Computed values

[LAK] L10 NiPt (P4/mmm): D(E) averaged from about 0.4 eV below to about 0.4 eV above E_F = 0.853 states/eV per atom, spin polarization near the Fermi level = -65.59 %, largest atomic spin magnetic moment = 1.078 μB; vs observed: Ni0.5Pt0.5 (alloy, Fm-3m): ordered moment 0.28 μB (for Ni, magnetic diffuse neutron scattering)